Computed values

HSE06+D3 predicts that ThSi2-type barium digermanide has a lattice parameter a of 4.700 Å and a lattice parameter c of 14.405 Å. Experimentally, it has a = 4.769, c = 14.737 Å (diffraction).